DFT results

1. MoSeS (P-3m1), -1.5% uniaxial strain along [11-20]: HSE06@PBE calculated E_g^dir 1.259 eV
2. monoclinic ordered Si0.375Ge0.625 (Pm, monoclinic): GGA-PBEsol calculated E_g^dir 0.302 eV
3. monoclinic Cu2Al2S3Se (C2, monoclinic): GGA-PBEsol calculated E_g^dir 1.472 eV
4. anatase-type SnO2 (I41/amd), +2.4% biaxial strain in the (001) plane, other dimensions held: GW (G0W0@PBE) calculated E_g^dir 2.963 eV; vs expt.: unstrained SnO2 (P42/mnm): band gap 3.6 eV (300 K, optical)
5. GaS, ultrathin sheet: HSE06@PBE calculated E_g^dir 3.421 eV
6. tetragonal In2GaP3 (I-4m2, tetragonal), -3% equibiaxial strain in (110): WC calculated E_g^dir 0.799 eV
7. tetragonal LiLaMo2O8 (I-4, tetragonal), at p = 2 GPa: GGA-PBE calculated E_g^dir 3.417 eV
8. monoclinic Rb2TaNbO6 (Pm, monoclinic), at the lattice parameters of K2TaNbO6: PBE0@PBE calculated E_g^dir 4.710 eV
9. periclase (MgO): r2SCAN meta-GGA calculated E_g^dir 5.900 eV; vs expt.: band gap 7.6 eV
10. trigonal Sr3Zr2HfO9 (P-3m1, trigonal): HSE06@PBE calculated E_g^dir 5.518 eV
11. hexagonal BAlN2 (P-6m2, hexagonal): r2SCAN meta-GGA calculated E_g^dir 3.579 eV
12. monoclinic La2Y2N3F3 (Pm, monoclinic): HSE06@PBE calculated E_g^dir 3.314 eV
13. 2H-SnS2 (P-3m1, trigonal), -2.4% equibiaxial strain in (0001): HSE06@PBE calculated E_g^dir 2.701 eV; vs expt.: unstrained SnS2 (CdI2 type (C6), P-3m1): smallest direct gap 2.88 eV (direct transition, optical absorption)
14. β-Si3N4 (P6_3/m, hexagonal), P63/m starting geometry: BLYP calculated E_g^dir 4.370 eV; vs expt.: Si3N4 (γ, spinel, Fd-3m): band gap 5.05 eV
15. tetragonal CsLiSnN2 (P-4m2, tetragonal), +0.5% equibiaxial strain in (001): PBE0@PBE calculated E_g^dir 2.463 eV
16. tetragonal SnWO5 (I4mm, tetragonal): PBE0@PBE calculated E_g^dir 4.914 eV
17. proustite (Ag3AsS3), -3% uniaxial strain parallel to [0001]: DFT-LDA calculated E_g^dir 1.346 eV; vs expt.: unstrained Ag3AsS3 (R3c): smallest direct gap 2.17 eV (optical absorption)
18. tetragonal perovskite BaTiO3, -1% uniaxial strain parallel to [001]: GW (G0W0@LDA) calculated E_g^dir 3.909 eV; vs expt.: unstrained BaTiO3 (tetragonal, P4mm): smallest direct gap 3.13 eV (single crystal, 298 K, from k^2 extrapolation, optical absorption edge)
19. ZnGeCl6, ultrathin sheet, at the lattice parameters of CdGeCl6: HSE06@PBE calculated E_g^dir 4.017 eV
20. monoclinic Sc2InAlN4 (C2/m, monoclinic): GGA-PBE calculated E_g^dir 1.835 eV
21. rhombohedral GaInO3 (R32, rhombohedral), +1.5% uniaxial strain parallel to [0001]: AM05 calculated E_g^dir 1.727 eV; vs expt.: unstrained GaInO3 (β-Ga2O3 type, C2/m): band gap 3.3 eV (approximate)
22. rhombohedral LaYAl2O6 (R32, rhombohedral): AM05 calculated E_g^dir 4.559 eV
23. BaSrTiPbO6 (Pmm2): PBE+rVV10L calculated E_g^dir 1.791 eV
24. rhombohedral CaTiO3 (R3m, rhombohedral): LDA (VWN) calculated E_g^dir 2.962 eV; vs expt.: CaTiO3 (orthorhombic perovskite, Pnma): smallest direct gap 3.5 eV (Gamma-Gamma, approximate)
25. monoclinic CdSnSi2O6 (C2/c, monoclinic): HSE06@PBE calculated E_g^dir 4.188 eV
26. tetragonal LuYAl2O6 (P4/mmm, tetragonal), at the lattice parameters of LaYAl2O6: GGA-PBE calculated E_g^dir 3.560 eV
27. w-BN, (0001) biaxial strain, ε_∥ = +3%, ε_⊥ = 0: GW (G0W0@PBE) calculated E_g^dir 9.711 eV; vs expt.: BN (hexagonal layered, P63/mmc): smallest direct gap 6.36 eV (film, 300 K, photocurrent excitation spectroscopy)
28. orthorhombic RbAs (P2_12_12_1, orthorhombic), at p = 3 GPa: HSE06@PBE calculated E_g^dir 1.419 eV
29. trigonal CdSe (P3_221, trigonal): HSE06 hybrid DFT calculated E_g^dir 1.065 eV; vs expt.: CdSe (α, P63mc): band gap 1.74 eV (298 K)
30. tetragonal BaO2 (I4/mmm): PBE+D3(BJ) calculated E_g^dir 2.333 eV
31. B4N3P (Cm), +3.6% shear strain between [010] and [100]: PBE0@PBE calculated E_g^dir 3.710 eV
32. GeSb2Se2Te2, ultrathin sheet, in-plane uniaxial ε = +2%, ⊥ shortest lattice translation: rVV10 calculated E_g^dir 0.432 eV